Calculated properties

| crystal | symmetry | case | theory | remark | net moment [μB/atom] | lab value |
|---|---|---|---|---|---|---|
| FePt$_{4}$Pd (110) | No. 123 | film thickness 5.8 Å | HISS | - | 0.93 | - |
| Fe$_{2}$Zr$_{3}$Si$_{4}$ | - | slab model of the (010) surface, approximately 8 Å thick, indexed in the ordered unit cell, with Mn on the outermost Fe sites | DFT-PBEsol | - | 0.37 | - |
| Co$_{4}$Ni (110) | No. 87 | film thickness 3.9 Å | DFT-r2SCAN | - | 1.68 | - |
| Fe | No. 191 | - | DFT-PBEsol | - | 0.00 | Fe (bcc, Im-3m): saturation moment per atom 2.2 μB |
| Ti2NiAl3 | P63/mmc | - | HISS | doubtful | 0.51 | - |
| K$_{2}$Pd$_{2}$CoS$_{4}$ (110) | No. 69 | film thickness 5.3 Å | HISS | - | 0.11 | - |
| CsNiBr$_{3}$ (11$\bar{2}$0) | No. 194 | film thickness 7.4 Å | r²SCAN+rVV10 | - | 0.40 | - |
| Pd$_{5}$Ni | No. 155 | - | DFT-PBEsol | - | 0.43 | - |